Simulation summary

Within HSE06, Ti7InN2 (space group Fm-3m, #225) is found to have a theoretical bandgap of 0.0 eV.
Ta2AlC (space group Cm) was studied in r2SCAN, where its D(E) averaged from about 0.4 eV below to about 0.4 eV above EF equals 0.287 states/eV per atom and its highest Γ-point phonon frequency of the simulation cell equals 695.0 cm-1.
Within MACE-MPA-0 (machine-learned potential), Pb4SiGe3 (space group R3m) is found to have a formation energy from the elements of 0.3 eV/atom.
Within optPBE-vdW, Sc2C (space group P-3m1) is found to have a D(E) averaged from about 0.2 eV below to about 0.2 eV above EF of 0.916 states/eV per atom and a Fermi velocity averaged over the Fermi surface of 1.999 10⁵ m/s.
Cd2SiGeN4 (space group I-4) was studied in PBEsol, where its electron band mass equals 0.21 m_0.
As measured, Al2O3 (phase not stated) has a band gap of 8.85 eV (perpendicular orientation). Al2O3 (space group R3m) was studied in GLLB-SC, where its theoretical bandgap equals 7.4 eV.
MgNi2Ga (space group P4/mmm) (on the lattice of MgPd2Ga) was studied in vdW-DF-cx, where its magnetization M equals 0.0 μB per atom.
Be2Al2Si2P5N (space group P1) was studied in r2SCAN+D3(BJ) (remark: doubtful: it includes the strain energy of another functional's geometry), where its energy relative to the composition-weighted average of BeAlSiN3 and BeAlSiP3 in their Cc forms equals 154.3 meV per atom.
Heusler HfPd2Sn (+1.6% (001) biaxial strain) was studied in r2SCAN, where its mass density equals 12.01 g/cm³, its average nearest-neighbour interatomic distance equals 2.841 Å, its minimum distance from Hf to its nearest neighbors equals 2.841 Å, its distance from hafnium to the furthest atom in its first coordination sphere equals 2.841 Å and its ε⊥ (normal to the (001) plane) equals -3.201 %.
Measurements on Ta2Si (I4/mcm) find a band gap of 0 eV (metallic, no gap). Within r2SCAN, Ta2Si (space group P-3m1) is found to have a theoretical bandgap of 0.0 eV.
Within HSE06, CsNaPtH2 (space group R3m, #160) is found to have an atomic volume of 28 Å3/atom.
Within r2SCAN-L, Mg3Pt2Au (space group P4/mmm, #123) (-1.5% (110) biaxial strain) is found to have a D(E) averaged from about 0.2 eV below to about 0.2 eV above EF of 0.259 states/eV per atom, a total energy per atom referenced to zero strain of 5.000 meV per atom and a mean in-plane normal stress in the tension-positive convention of -2.911 GPa.
Within r2SCAN, LaCo2Al (space group R-3m, #166) is found to have a formation energy from the elements of -0.2 eV/atom.
Within PBEsol, GaAsO4 (space group I-4) is found to have an εs of 5.
ScInAl2N4 (space group P-4m2) (at 7.5 GPa) was studied in HSE06, where its atomic volume equals 12 Å3/atom.
Within r2SCAN, GeCu (space group P6_3/mmc, #194) is found to have a mass density of 7.425 g/cm³, an average nearest-neighbour interatomic distance of 2.472 Å, a unit cell dimension a of 3.801 Å, a lattice parameter c of 4.868 Å and a Ge-site bond length averaged over the 6 nearest neighbours of 2.509 Å.
SrGaH5 (space group F-43m, #216) was studied in PBEsol (remark: without LO-TO splitting), where its top zone-centre optical mode equals 1795 cm-1.
K2CrH5 (space group P4/mmm, #123) was studied in RPA@r2SCAN (remark: not the ground state), where its formation energy from the elements equals -0.2 eV/atom.
Zr3PtRh2Zn3 (space group P-62m, #189) was studied in PBEsol, where its incompressibility equals 160 GPa.
Within MS-B86bl, NbRuAs (space group F-43m) is found to have a theoretical minimum direct energy gap of 1.728 eV.
When unstrained BAsO4 (I-4) is measured, the volume is 11.26 Å³/atom (diffraction). cristobalite-type BAsO4 (space group I-4) (-1.2% biaxial strain in the (110) plane) was studied in r2SCAN, where its atomic volume equals 11 Å3/atom.
Within rVV10, RbTaOI2Br2 (space group C2, #5) is found to have an atomic volume of 31 Å3/atom.
ordered Zr0.75Ti0.25Si (space group Cm, #8) was studied in HSE06, where its atomic volume equals 17 Å3/atom.
AuAgSn (space group F-43m) was studied in LDA, where its lowest zone-center optical phonon frequency (negative if imaginary) equals 116.3 cm-1.
AsAt3 (space group R-3) (at 1.5 GPa) was studied in r2SCAN+D3(BJ) (remark: without LO-TO splitting), where its top zone-centre optical mode equals 184 cm-1.
Within HISS, Cd3BeS3Te (space group P3m1, #156) is found to have an electron band mass of 0.20 m_0.
Within HSE06, CoNi2Cu (space group P4/mmm, #123) (in the unit cell of CoPt2Cu) is found to have a magnetization M of 1.0 μB per atom.
In the lab, unstrained GeAsSe (Pnna) shows a volume of 24.94 Å³/atom (diffraction). Within rVV10, GeAsSe (space group Pnna) (-3% biaxial strain in the (001) plane) is found to have an atomic volume of 26 Å3/atom.
Fe2Pd3Zn (space group P4/mmm, #123) was studied in PBEsol, where its D(E) averaged from about 0.4 eV below to about 0.4 eV above EF equals 0.627 states/eV per atom, its near-EF spin polarization equals -53.62 % and its largest single-site spin moment (m_max) equals 3.002 Bohr magnetons.
MgPbS2 (space group C2/m) was studied in PET-OMAD-S (machine-learned potential), where its atomic volume equals 22 Å3/atom.
Within r2SCAN, Y2B3C (space group Imm2, #44) is found to have an atomic volume of 11 Å3/atom.
In experiments on unstrained NbN (fcc, Fm-3m), the resistivity is 78 μΩ cm. NbN (space group Cm, #8) (in the unit cell of WN) was studied in PBEsol, where its resistivity ρ at 300 K equals 34 μΩ-cm.